DFT results

When V₃Ag (Cmmm, orthorhombic) is calculated with DFT-PBEsol, the ν_VRH is 0.371, the longitudinal sound speed in the polycrystalline material is 5.558 km/s, the polycrystalline transverse sound velocity is 2.517 km/s and the elastic Debye temperature θD is 351.4 K. When RbTlCuAuI₄ (C2, monoclinic) is calculated with r²SCAN+D3(BJ), the volume is 38 A^3/atom. When SiTe₂ (Ibam, orthorhombic) ((001) in-plane biaxial strain of -1.5%) is calculated with r²SCAN+D3(BJ), the a is 6.672 Å, the unit cell dimension b is 9.411 Å, the c is 6.441 Å, the density is 4.653 g/cm³, the mean NN distance is 2.521 Å and the smallest first-neighbour distance of silicon is 2.521 Å. Experimentally, unstrained SiTe2 (CdI2 type, P-3m1) has a density of 4.39 g/cm³ (pycnometry). We ran DFT-r2SCAN on CrPdFe₂Ni₂ (Imm2, orthorhombic) (remark: not the ground state; doubtful: two programs disagree under PBEsol) and found that its volume is 13 A^3/atom. We ran DFT-HSE06 on PdAgZn (I4mm, tetragonal) (remark: doubtful: it relaxed to a cell whose proportions differ from the given one's by over 8%) and found that its single-crystal elastic constant C13 is 103.3 GPa, its single-crystal elastic constant C33 is 125.5 GPa, its single-crystal elastic constant C44 is 63.23 GPa, its ν_VRH is 0.369, its longitudinal sound speed in the polycrystalline material is 3.898 km/s and its polycrystalline transverse sound velocity is 1.774 km/s. We ran optB86b-vdW on Zr₂TiAu (P4/mmm, tetragonal) ((100) in-plane biaxial strain of +0.8%) (remark: doubtful) and found that its average Fermi velocity is 2.653 10⁵ m/s. We ran DFT-r2SCAN on Cu₂InGaSe₄ (I4̄, tetragonal) (+1% strain applied along the [110] axis) and found that its lowest zone-centre optic mode frequency (negative when imaginary) is 60.19 cm^-1. When YHfN (P-6m2) is calculated with SevenNet-l3i5 (machine-learned potential), the volume is 18 A^3/atom. When ZnInGaTe₂Se₂ (C2, monoclinic) is calculated with N12, the bulk modulus K is 32 GPa. When LaYBi₂ (R3̄m, rhombohedral) is calculated with MACE-MPA-0 (machine-learned potential), the lowest zone-centre optic mode frequency (negative when imaginary) is 79.36 cm^-1. We ran PET-OMat-S (machine-learned potential) on Zr2TaRh9 (P-3m1) and found that its volume is 15 A^3/atom. We ran DFT-PBEsol on Ta2WB2 (P4/mbm) and found that its bulk modulus K is 308 GPa. We ran DFT-HSE06 on SnCGeSi₅ (Pmm2, orthorhombic) (remark: without LO-TO splitting) and found that its top zone-centre optical mode is 690 cm^-1. We ran DFT-r2SCAN on ordered Sn₀.₂₅Ge₀.₁₂₅Si₀.₆₂₅ (Cmm2, orthorhombic) and found that its theoretical smallest direct gap is 0.400 eV. When CdMgSSe (Pmm2, orthorhombic) is calculated with GW (G0W0 from r²SCAN), the theoretical smallest direct gap is 3.045 eV. We ran PET-MAD-S 1.6 (machine-learned potential) on SrAgZnAl₂ (Imm2, orthorhombic) and found that its heat of formation is -0.3 eV per atom. When Zr₂CN (P3m1, trigonal) is calculated with DFT-r2SCAN, the heat of formation is -1.5 eV per atom. When CdV₂O₆ (Amm2, orthorhombic) is calculated with DFT-PBEsol, the theoretical smallest direct gap is 1.624 eV. When TaPd (P4/nmm, tetragonal) is calculated with DFT-PBEsol, the DOS within ~0.2 eV of EF is 0.559 states/eV per atom, the average Fermi velocity is 4.745 10⁵ m/s, the G_Hill is 70.45 GPa, the Hill Young's modulus EH is 191.6 GPa, the single-crystal elastic constant C11 is 273.4 GPa and the single-crystal elastic constant C12 is 239.9 GPa. We ran DFT-PBEsol on YSc₃Al₄Ge₄ (Cm, monoclinic) and found that its volume is 18 A^3/atom. When enargite-type Cu₃PS₄ ((001) in-plane biaxial strain of +0.8%) is calculated with DFT-r2SCAN, the E(ε) − E(0) is 1.174 meV per atom and the mean in-plane stress σ∥ (positive = tensile) is 1.353 GPa. We ran DFT-PBEsol on Ba₂AlAu (Amm2, orthorhombic) and found that its ν_VRH is 0.387, its longitudinal sound speed in the polycrystalline material is 2.511 km/s, its polycrystalline transverse sound velocity is 1.080 km/s and its elastic Debye temperature θD is 112.4 K. When Ba₂RuInO₆ (Fm3̄m, cubic) ((111) in-plane biaxial strain of +1.5%) is calculated with DFT-PBEsol (remark: not the ground state), the volume is 14 A^3/atom. Measurements on unstrained Ba2RuInO6 (P-3m1) find a volume of 14.34 Å³/atom (diffraction). When Pt₃S₂ (R32, rhombohedral) is calculated with MACE-MPA-0 (machine-learned potential), the single-crystal elastic constant C11 is 157.8 GPa, the single-crystal elastic constant C12 is 131.8 GPa, the single-crystal elastic constant C13 is 86.06 GPa, the single-crystal elastic constant C33 is 194.0 GPa and the single-crystal elastic constant C44 is -26.92 GPa. When Ti3Si5C8 (P3m1) is calculated with AK13, the average electron effective mass is 0.50 m_e. We ran r²SCAN+D3(BJ)-ATM on CaAl₂Se₄ (I422, tetragonal) and found that its average electron effective mass is 0.41 m_e. We ran DFT-HSE06 on Fe₂Si (P3̄m1, trigonal) (remark: doubtful: the cells may be in different spin or electronic states, so their differences needn't come from the stated change) and found that its DOS within ~0.2 eV of EF is 0.432 states/eV per atom, its electron spin polarization in an energy window around EF is -50.27 % and its largest atomic spin magnetic moment is 3.092 Bohr magnetons. When Cs₂HgIBr₃ (Immm, orthorhombic) is calculated with DFT-PBEsol, the bulk modulus K is 15 GPa. When Mg₂AsH (R3̄m, rhombohedral) is calculated with DFT-r2SCAN, the average electron effective mass is 0.39 m_e. We ran r²SCAN+D3(BJ) on AlSbSe₃ (C2/m, monoclinic) and found that its G_Hill is 9.94 GPa, its Hill Young's modulus EH is 25.82 GPa and its ν_VRH is 0.299. We ran MACE-MPA-0 (machine-learned potential) on Pb₆HgSe₃Te₄ (R3m, rhombohedral) (remark: without LO-TO splitting) and found that its top zone-centre optical mode is 142 cm^-1. When LaPt₃Al₂ (P6/mmm, hexagonal) is calculated with DFT-HSE06, the DOS within ~0.2 eV of EF is 0.298 states/eV per atom.